DFT results

GGA-PBE predicts that Na2 O12 Se4 Zn3 [C2/c] has a calculated band-gap energy of 3.64 eV.

r²SCAN gives cubic perovskite potassium nickel trifluoride a volume per atom of 12.8 A^3/atom.

When Cs1 Er1 Te3 Zn1 (Cmcm) is measured, the band gap is 2.12 eV (approximate value). DD-r²SCANH predicts that Cs1 Er1 Te3 Zn1 [Cmcm] (using the r2SCAN-rVV10 relaxed structure) (remark: 4f levels left out) has a calculated band-gap energy of 2.54 eV.

As measured, HfCo (Pm-3m) has a formation enthalpy of -95 kJ/mol (experimental value quoted from Guo and Kleppa). r²SCAN+D4 gives CsCl-type HfCo an E_form of -0.40 eV atom⁻¹.

Experiment gives Tl3AsSe3 (R3m) a band gap of 1.3 eV. rVV10 gives thallium arsenic selenide [R3m] a calculated minimum direct energy gap of 0.51 eV.

Experimentally, Li2S (Fm-3m) has a volume of 15.62 Å³/atom (diffraction). BEEF-vdW predicts that antifluorite Li2S [Fm-3m] has a volume per atom of 15.5 A^3/atom.

Measurements on In1 Mn1 Ni2 (Fm-3m) find a saturation moment per atom of 1.1 μB. DFT-LDA predicts that In1 Mn1 Ni2 [Fm3̄m] has a net magnetization of 0.99 Bohr magnetons per atom.

When PbSe (Fm-3m) is measured, the formation enthalpy is -99.6 kJ/mol, or -0.516 eV/atom. revPBE predicts that rock-salt PbSe [Fm-3m] has an E_form of -0.54 eV atom⁻¹.

When BaGe2 (I41/amd) is measured, a = 4.769, c = 14.737 Å. BEEF-vdW predicts that ThSi2-type BaGe2 [I41/amd] has a lattice parameter along the a axis of 4.840 Å and a c lattice constant of 15.003 Å.

GGA-PBEsol gives trippkeite copper(II) metaarsenite an E_form of -1.02 eV atom⁻¹.

In experiments on Hf2SnC (P63/mmc), the bulk modulus is 169 GPa (211 MAX phase, hexagonal, powder, 300 K, high-pressure energy-dispersive XRD in DAC). optB86b-vdW predicts that hafnium tin carbide MAX phase has a bulk elastic modulus of 147 GPa.

When ZnO (P63mc) is measured, the band gap is 3.4 eV (wurtzite, 300 K). r²SCAN+rVV10 gives wurtzite zinc(II) oxide a calculated minimum direct energy gap of 1.19 eV.